| Compound | Symmetry | System | Method | Remark | Result | experiment |
|---|---|---|---|---|---|---|
| InS | - | 2D form, isotropic in-plane strain of -1.5% | PET-OMat-S (machine-learned potential) | - | E(ε) − E(0) 3.558 meV/atom; average in-plane stress σ<sub>2D</sub> (+ tensile, − compressive) -1.169 N/m | - |
| CdGeI<sub>6</sub> | - | 2D form, isotropic in-plane strain of +1.6% | r²SCAN | - | ionization potential (IP) 6.5 eV | - |
| Cd2ZnF6 | P-3m1 | - | LDA (VWN) | - | electron effective mass 0.37 m_0 | - |
| rhombohedral Cd<sub>2</sub>AsI | R-3m | - | PET-MAD-S 1.6 (machine-learned potential) | - | stiffness matrix element C44 11.71 GPa; polycrystalline Poisson's ratio ν (Hill average) 0.347; polycrystalline longitudinal elastic wave velocity v<sub>l</sub> 3.117 km s⁻¹; polycrystalline shear wave velocity 1.509 km s⁻¹; Debye temperature (elastic) 168.5 K | - |
| monoclinic TiTaWVC<sub>2</sub> | Pm | - | rSCAN | - | mean density of states in a window of roughly ±0.4 eV centred on E<sub>F</sub> 0.409 states/eV per atom | - |
| orthorhombic Hg<sub>2</sub>TeS | Fmmm | - | r²SCAN | - | mean density of states in a window of roughly ±0.2 eV centred on E<sub>F</sub> 0.457 states/eV per atom | - |
| trigonal SnSi<sub>2</sub>CGe<sub>2</sub> | P3m1 | +2% isotropic strain within the (0001) plane | DFT-LDA | - | volume 19 A^3/atom | - |
| rhombohedral Mg<sub>2</sub>TiGeO<sub>6</sub> | R3 | under biaxial strain of -3% in the (0001) plane, other dimensions fixed | DFT-LDA | doubtful: the differences between the cells may be largely numerical noise or rounding | electron effective mass 1.63 m_0 | - |
| hexagonal BiTeCl | P6<sub>3</sub>mc | - | r²SCAN+rVV10 | - | volume 33 A^3/atom | - |
| beta-CoAl | - | - | GGA-PBEsol | - | E<sub>form</sub> -0.6 eV/atom | formation enthalpy = -26 kcal/mol (298 K) |
| rhombohedral GaInN<sub>2</sub> | R-3m | - | GGA-PBEsol | doubtful | static dielectric constant ε<sub>0</sub> 49 | - |
| hcp Ni | - | - | revPBE | - | min. optical phonon freq. at Γ (imag. as negative) 110.0 cm-1 | - |
| InTe | R3m | on the lattice of InSe | GGA-PBE | - | calculated E<sub>g</sub> 0.0 eV | unstrained InTe (I4/mcm): band gap = 0.22 eV (polycrystal, optical absorption) |
| SrZrO3 | P4/mbm | - | r²SCAN | - | polycrystalline shear wave velocity 4.274 km s⁻¹; Debye temperature (elastic) 585.6 K | - |
| hexagonal Al<sub>3</sub>V<sub>3</sub>N<sub>8</sub> | P-6 | - | DFT-LDA | - | min. optical phonon freq. at Γ (imag. as negative) 81.34 cm-1 | - |
| GaAlBi2 | P-4m2 | +4.5% shear strain between [100] and [001] | GGA-PBE | - | min. optical phonon freq. at Γ (imag. as negative) 35.21 cm-1 | - |